According to PBE+U, SnNiF4 [C2/c] has a formation enthalpy of -2.40 eV per atom.
At the WC level, an atomically thin sheet of SnCdSe₂ (+0.75% uniaxial strain along the shortest lattice vector) shows a mh* (harmonic average over directions) of 0.670 mₑ.
According to DFT (PBE), orthorhombic Lu₃Ni₂Si₃ [Cmcm] has a total magnetic moment per atom of 0.00 μB/atom.
At the DFT (PBEsol) level, tetragonal PtCoGeSi [P4mm] shows an average DOS within approximately ±0.2 eV of the Fermi level of 0.553 states/eV per atom and a mean Fermi speed of 3.330 10⁵ m/s.
At the WC level, an atomically thin sheet of WS₂ (under an in-plane biaxial strain of +0.8%) shows a strain energy of 2.057 meV atom⁻¹ and an average in-plane stress σ2D (+ tensile, − compressive) of 1.385 N/m.
According to DFT (PBEsol), monoclinic ZrTi₅N₆ [C2/m] has a unit-cell parameter a of 5.236 Å, a b-axis length of 9.068 Å, a c-axis lattice parameter of 5.233 Å, a ρ_calc of 5.879 g cm⁻³, an average nearest-neighbor distance of 2.092 Å and a β angle of the conventional unit cell of 109.5 °.
According to DFT-LDA, orthorhombic In₂GaP₃ [Cmc2₁] (remark: doubtful: it includes the strain energy of another functional's geometry) has a formation enthalpy of -0.24 eV per atom.
At the PET-OMAD-S (machine-learned potential) level, Ga5AlN6 [Cm] (-1.6% biaxial strain in the (001) plane) shows a strain energy of 6.275 meV atom⁻¹ and a mean in-plane stress σ∥ (positive = tensile) of -5.678 GPa.
According to PET-OMat-S (machine-learned potential), NiAs-type CrTe (under +1.5% shear between [112̄0] and [0001]) has a strain energy of 0.410 meV atom⁻¹ and a stress in shear of 0.386 GPa.
At the DFT (PBEsol) level, cubic perovskite NdAlO₃ (remark: not the ground state) shows a V/N of 10.3 Å³/atom. When NdAlO3 (R-3c) is measured, the volume is 10.69 Å³/atom (diffraction).
According to DFT (PBE), trigonal ScYN₂ [P3m1] has a formation enthalpy of -1.77 eV per atom.
At the PET-OMat-S (machine-learned potential) level, an atomically thin sheet of Ti₂N₂FBr (under an in-plane biaxial strain of +0.5%) shows a strain energy of 0.695 meV atom⁻¹ and an average in-plane stress σ2D (+ tensile, − compressive) of 1.020 N/m.